According to r2SCAN, a substitutional Al impurity at the Si site (site 3 of 5) in Sn₆GeSi₅ in #6 (1 in 10) has a unit-cell edge length a of 7.412 Å, a cell length b of 4.250 Å, a unit-cell edge length c of 10.51 Å, a mean distance between the dopant and its 4 nearest neighbours of 2.546 Å and a ΔV/V (per-atom volumes) of 0.755 %. At the SCAN+rVV10 level, Hf₄TaN₄(001) surface in #87 (4.5 Å film) (remark: doubtful: it includes the strain energy of another functional's geometry) shows a surface formation energy of 2.1 J m⁻². At the r2SCAN level, Ba₂MgP₂ in #72 shows a unit-cell edge length a of 7.061 Å, a cell length b of 13.13 Å and a unit-cell edge length c of 6.491 Å. At the rev-vdW-DF2 level, Hf₂Zr₃S₇Se₃ in #8 (remark: doubtful: it includes the strain energy of another functional's geometry) shows a ΔEf of -1.6 eV per atom. At the LDA level, MoPAs(110) surface in #12 (11.8 Å film) (remark: doubtful: it includes the strain energy of another functional's geometry) shows a surface formation energy of 1.7 J m⁻². According to MS0, a neutral Ir vacancy defect (next to 11 Ir and 1 Nb) in NbIr₈ in #139 (27-atom cell, Nb-rich) (remark: doubtful: it includes the strain energy of another functional's geometry) has a formation enthalpy of 2.7 eV. At the PBEsol+D3 level, Cd₂Zn₅HgS₂Te₆ in #38 (remark: doubtful: it includes the strain energy of another functional's geometry) shows a ΔEf of -0.3 eV per atom. At the GFN1-xTB (tight binding) level, a neutral S vacancy defect (next to 2 Mo and 1 W) in WTiMo₂S₈ in #25 (24-atom cell) (remark: doubtful: it relaxed to a cell whose proportions differ from the given one's by over 8%) shows a near-Fermi-level density of states (DOS, window half-width ≈ 0.4 eV) of 0.466 states/eV per atom. At the HSE06 level, Ba₃Sr₃Ca(0001) surface in #176 (10.3 Å film) (remark: doubtful: it includes the strain energy of another functional's geometry) shows a surface formation energy of 0.3 J m⁻². According to r2SCAN+D3(BJ)-ATM, Fr₂RbLuF₆(110) surface in #225 (6.8 Å film) has an ionization potential of 6.3 eV. According to r2SCAN, TaWMo(100) surface in #42 (7.9 Å film) has a near-Fermi-level density of states (DOS, window half-width ≈ 0.2 eV) of 0.943 states/eV per atom. At the mTASK level, a substitutional Sc impurity at the Sn site in ilmenite-type ZnSnO₃ in #148 (25% Sc) shows a theoretical largest gap near EF of 3.458 eV and a theoretical E_gap (HOMO-LUMO) of 0.000 eV. Measurements on undoped ZnSnO3 (R-3) find an optical gap of 3.7 eV (at an unstated temperature, by optical absorption). According to PBEsol, Y₄CoAg(100) surface in #15 (12.2 Å film) has a nearest-neighbor distance averaged over all atoms of 2.740 Å, a film thickness (nucleus to nucleus) of 10.63 Å and a shortest nearest-neighbor distance of 2.576 Å. At the PBEsol level, CoRuCuAl₃ in #139 (remark: doubtful) shows a Ru₂CuAl₃–Co₂CuAl₃ mixing energy (P4/mmm endmembers as reference) of 10.12 meV atom⁻¹. At the r2SCAN level, Mg₄ZnSe₅(100) surface in #119 (6.2 Å film) shows an E_vac − E_CBM of 3.3 eV. At the mBEEF level, HfTi₄MoSi₄ in #83 shows a ΔEf of -0.7 eV per atom.